Calculated properties

## Ba4Zr3TiO12 [Amm2]
HSE06 results
calculated smallest valence-to-conduction band separation at the same k-point: 4.89 eV
D_calc: 6.14 g/cm³
energy relative to competing phases: 2 meV per atom

## OsFeSr₂O₆ [I4/m]
PBE results
magnetization μ_0M (PBE): 0.00 T

## ScSrO₃ [Pnma]
PBE results
calculated electronic band gap: 0.00 eV

## ZrCe₂O₆ [P2₁/m]
r2SCAN results
atomic volume: 12.7 Å3/atom

## TlRuO3 [R-3]
r2SCAN results
E_form: -1.05 eV atom⁻¹

## TaBi [P4/nmm]
PBE results
D_calc: 12.44 g/cm³
atomisation energy per atom: 5.22 eV atom⁻¹
Fermi-level density of states: 1.04 per eV per atom

## Rb₂CsOCl [I4/mcm]
PBEsol results
atomic volume: 31.7 Å3/atom

## orpiment (As2S3) [P21/c]
r2SCAN results
atomic volume: 25.7 Å3/atom
lab value: volume 23.38 Å³/atom (diffraction)